DFT results

compound & space group & measured & theory & remark & result \\
\hline
CdZnAlIn$_{3}$O$_{8}$ & R3m & - & Hartree-Fock & doubtful: the cell is unstable against strain in DFT & bulk elastic modulus 171 GPa \\
TaIrCu$_{4}$ & F$\bar{4}$3m & - & PBEsol & - & density of states within about 0.2 eV of the Fermi energy 0.247 states/eV per atom; arithmetic mean of the Voigt and Reuss shear moduli 101.4 GPa; VRH Young's modulus 266.3 GPa; elastic stiffness coefficient c$_{11}$ 390.1 GPa; elastic stiffness coefficient c$_{12}$ 161.8 GPa; elastic stiffness coefficient c$_{44}$ 93.65 GPa \\
AuO & I41/a & - & TASK & - & calculated energy gap 0.7 eV \\
ZrAuGa & F$\bar{4}$3m & - & PET-OMat-S (machine-learned potential) & - & volume 21 Å3/atom \\
TaIrSi & F$\bar{4}$3m & - & HSE06 & without LO-TO splitting & maximum zone-center phonon frequency (no LO-TO splitting) 299 1/cm \\
magnesium boronitride & P4/mmm & Mg3BN3 (P63/mmc): volume = 12.46 Å³/atom (diffraction) & SevenNet-0 (machine-learned potential) & - & volume 11 Å3/atom \\
HgAu$_{2}$ZnGa & P3m1 & - & PBEsol & - & volume 19 Å3/atom \\
Ta5Pt & P2/m & - & SG4 & - & volume 17 Å3/atom \\